We ran GGA-PBEsol on the strontium hafnium tin oxide Sr2HfSnO6 (space group I4/m) and found that its calculated VBM–CBM gap is 3.75 eV. When the sodium gallium telluride NaGaTe2 (space group I4/mcm) is calculated with GW (G0W0@PBE) (remark: doubtful), the calculated VBM–CBM gap is 0.73 eV. We ran HSE06@PBE on the gallium aluminum nitride Ga3AlN4 (space group P-43m) (-0.5% [111] uniaxial strain) and found that its calculated VBM–CBM gap is 3.41 eV. Experiment gives Ga3AlN4 (alloy, P63mc) a band gap of 3.95 eV (film, 106 nm, 300 K, spectroscopic ellipsometry). When the zirconium tin platinum selenide ZrSn2PtSe8 (space group C2/m) (with the lattice vectors of ZrSn2PtS8) is calculated with HSEsol, the calculated VBM–CBM gap is 0.28 eV.